Calculated properties

| formula | space group | system | theory | remark | result | experiment |
|---|---|---|---|---|---|---|
| WCoSr2S6 | Fm-3m, no. 225 | at 4 GPa | DFT (PBE) | doubtful | density of states N(E) averaged over approximately E_F ± 0.2 eV 0.381 states/eV per atom; spin polarization near the Fermi level 12.16 % | - |
| Sn4PdCo | P4/mmm, no. 123 | cell parameters taken from CoNiSn4 | RPBE | - | density of states N(E) averaged over approximately E_F ± 0.2 eV 0.460 states/eV per atom | - |
| BiCuLi | F-43m, no. 216 | - | LDA (VWN) | - | density of states N(E) averaged over approximately E_F ± 0.2 eV 0.447 states/eV per atom; Fermi-surface average of v_F 7.439 10⁵ m/s | - |
| B2 RuAl | - | cell parameters taken from TiRu | DFT-LDA | - | density of states N(E) averaged over approximately E_F ± 0.2 eV 0.910 states/eV per atom; Fermi-surface average of v_F 4.971 10⁵ m/s | - |
| MgGeN2 | P-6m2 | - | rev-vdW-DF2 | - | density of states N(E) averaged over approximately E_F ± 0.2 eV 0.871 states/eV per atom | - |
| Fe3Si | Pm-3m, no. 221 | - | WC | - | density of states N(E) averaged over approximately E_F ± 0.2 eV 0.930 states/eV per atom; Fermi-surface average of v_F 2.106 10⁵ m/s; spin polarization near the Fermi level -43.49 %; maximum site-projected spin moment 2.025 Bohr magnetons | Fe3Si (Fm-3m): ordered moment = 1.2 μB (for Fe) |
| VTe2 | - | 2D sheet | DFT-LDA | - | density of states N(E) averaged over approximately E_F ± 0.2 eV 0.872 states/eV per atom; maximum site-projected spin moment 0.008 Bohr magnetons | - |
| alpha-MnS | Fm-3m | - | revPBE | not the ground state | density of states N(E) averaged over approximately E_F ± 0.2 eV 0.484 states/eV per atom; Fermi-surface average of v_F 5.433 10⁵ m/s; spin polarization near the Fermi level 2.50 %; maximum site-projected spin moment 4.165 Bohr magnetons | ordered moment = 4.54 μB (for Mn, at 4.2 K, by neutron diffraction) |
| cubic Laves phase Co2Ti | - | - | DFT (PBE) | - | density of states N(E) averaged over approximately E_F ± 0.2 eV 1.355 states/eV per atom | - |
| Nb2TaN3 | Immm, no. 71 | at 4 GPa | DFT (r2SCAN) | - | density of states N(E) averaged over approximately E_F ± 0.2 eV 0.436 states/eV per atom | - |
| Cu4Ag | C2/m, no. 12 | (100) plane strained biaxially by -1% | DFT-LDA | - | density of states N(E) averaged over approximately E_F ± 0.2 eV 0.289 states/eV per atom | - |
| InAgB2C2 | P-3m1, no. 164 | - | LAK | - | density of states N(E) averaged over approximately E_F ± 0.2 eV 0.162 states/eV per atom | - |
| IrLaGe3 | I4mm, no. 107 | - | DFT (PBEsol) | - | density of states N(E) averaged over approximately E_F ± 0.2 eV 0.293 states/eV per atom; Drude plasma energy ħω_p averaged over directions 3.731 eV; bare in-plane plasma frequency ω_p,ab 3.571 eV; intraband plasma energy for polarisation parallel to the c axis 4.032 eV; (ρλ)_avg over directions 21.58 10⁻¹⁶ Ω m²; ρλ figure of merit for basal-plane transport 24.19 10⁻¹⁶ Ω m² | - |
| RuPbAs2 | R3m, no. 160 | at 4 GPa | PW91 | - | density of states N(E) averaged over approximately E_F ± 0.2 eV 0.753 states/eV per atom; Fermi-surface average of v_F 4.070 10⁵ m/s | - |
| NiSe | - | 2D sheet | DFT-LDA | - | density of states N(E) averaged over approximately E_F ± 0.2 eV 1.393 states/eV per atom; spin polarization near the Fermi level -22.15 %; maximum site-projected spin moment 0.468 Bohr magnetons | - |
| MnRuAs | P-62m | - | DFT (PBE) | - | density of states N(E) averaged over approximately E_F ± 0.2 eV 0.470 states/eV per atom; spin polarization near the Fermi level -36.18 %; maximum site-projected spin moment 3.596 Bohr magnetons | - |
| Ru3ThSi2 | P6/mmm, no. 191 | - | rVV10 | - | density of states N(E) averaged over approximately E_F ± 0.2 eV 0.636 states/eV per atom | - |
| hexagonal close-packed Y | - | (0001) plane strained biaxially by -1.2% | DFT (PBEsol) | - | density of states N(E) averaged over approximately E_F ± 0.2 eV 1.971 states/eV per atom; strain energy per atom 2.278 meV atom⁻¹; direction-averaged in-plane stress σ_ip (positive for tension) -1.000 GPa | - |
| PdIr3Si2 | P-3m1 | at 3 GPa | DFT (PBEsol) | - | density of states N(E) averaged over approximately E_F ± 0.2 eV 0.614 states/eV per atom | - |
| AgAu | Pm-3m, no. 221 | - | DFT (PBE) | - | density of states N(E) averaged over approximately E_F ± 0.2 eV 0.290 states/eV per atom | - |
| Al2Ir | P4/mmm, no. 123 | - | PW91 | - | density of states N(E) averaged over approximately E_F ± 0.2 eV 0.323 states/eV per atom; Fermi-surface average of v_F 8.473 10⁵ m/s | - |
| Heusler Co2MnGa | Fm-3m | - | DFT (r2SCAN) | - | density of states N(E) averaged over approximately E_F ± 0.2 eV 0.648 states/eV per atom; Fermi-surface average of v_F 2.353 10⁵ m/s; spin polarization near the Fermi level 19.82 %; maximum site-projected spin moment 3.026 Bohr magnetons | ordered moment = 3 μB (L21, for Mn) |
| BiNb2SbS4 | P-3m1 | +0.5% biaxial strain in the (0001) plane | DFT (PBEsol) | - | density of states N(E) averaged over approximately E_F ± 0.2 eV 0.236 states/eV per atom | - |
| Ni2SiAl | P4/mmm, no. 123 | cell parameters taken from Ni2GaAl | DFT (PBE) | - | density of states N(E) averaged over approximately E_F ± 0.2 eV 0.292 states/eV per atom; Fermi-surface average of v_F 7.677 10⁵ m/s; maximum site-projected spin moment 0.000 Bohr magnetons | - |